First-principles data

r2SCAN+rVV10 run on rhombohedral LaYScAlO6 (#146), -1% uniaxial strain along [11-20] (remark: doubtful) finished: hole mass (harmonic mean over directions) = 1.825 m_e
DFT (LDA) run on post-perovskite magnesium metagermanate (#63), -0.5% biaxial strain in the (001) plane finished: mean electron effective mass = 0.30 electron masses
hybrid DFT (HSE06) run on orthorhombic Mg2GeO4 (magnesium orthogermanate) (#74) finished: volume = 10 Å³ per atom [measured: Mg2GeO4 (Fd-3m): volume = 10.01 Å³/atom (diffraction)]
PET-OMat-S (machine-learned potential) run on monoclinic In3Al2P2N2As (#6), +2% uniaxial strain along [001] finished: energy relative to the unstrained cell = 3.256 meV/atom, uniaxial stress, positive in tension = 2.576 GPa
DFT (r2SCAN) run on orthorhombic Mo3Co3Pt2 (#25) finished: calculated band gap = 0.0 eV
rev-vdW-DF2 run on monoclinic RuMo3 (#11), at 12 GPa finished: density of states within about 0.2 eV of the Fermi level = 0.929 states/eV per atom
DFT (r2SCAN) run on cubic MnCoAl4O8 (#216) (remark: not the ground state) finished: density = 4.300 g/cm³, mean distance to the nearest neighbour = 1.926 Å, lattice constant a = 8.145 Å, mean distance from the Mn site to its 4 nearest neighbours = 1.991 Å
PET-OMat-S (machine-learned potential) run on orthorhombic BeSiAs2 (#38) finished: shear modulus (Hill average) = 48.60 GPa, Young's modulus (Hill average) = 119.1 GPa, Poisson's ratio (Hill average) = 0.225, longitudinal speed of sound in a polycrystal = 5.857 km/s, transverse speed of sound in a polycrystal = 3.489 km/s, elastic Debye temperature = 427.7 K
hybrid DFT (HSE06) run on cubic CaLaSn4 (#216) finished: calculated band gap = 0.0 eV
DFT (r2SCAN) run on Ta4RuCo4Ni (P4/mmm) (remark: doubtful: it includes the strain energy of another functional's geometry) finished: formation energy = -0.1 eV per atom
DFT (PBEsol) run on Nb3WMo3 (Fmm2), -2.25% uniaxial strain along [010], other dimensions held finished: density of states within about 0.2 eV of the Fermi level = 0.582 states/eV per atom, energy relative to the unstrained cell = 10.82 meV/atom, uniaxial stress, positive in tension = -9.055 GPa
HSE06+D3(BJ) run on monoclinic C4HN5 (#14), +2.4% biaxial strain in the (010) plane, other dimensions held finished: calculated band gap = 5.3 eV
DFT (r2SCAN) run on cubic LaPd3B (#221) (remark: doubtful: the cell is unstable against strain in DFT) finished: elastic constant C11 = 185.7 GPa, elastic constant C12 = 112.3 GPa, elastic constant C44 = -31.09 GPa
GW (G0W0@PBEsol) run on tetragonal Ba2GaNbO6 (#123), -0.8% uniaxial strain along [100] finished: calculated band gap = 2.3 eV
rev-vdW-DF2 run on monoclinic SnGeSeTe (#6), -3% biaxial strain in the (001) plane finished: volume = 27 Å³ per atom
HSE03 run on γ-TiAl (P4/mmm), +1.5% shear strain between [110] and [001] finished: density of states within about 0.2 eV of the Fermi level = 0.610 states/eV per atom, mean Fermi velocity = 5.002 10⁵ m/s, energy relative to the unstrained cell = 1.432 meV/atom, shear stress = 1.894 GPa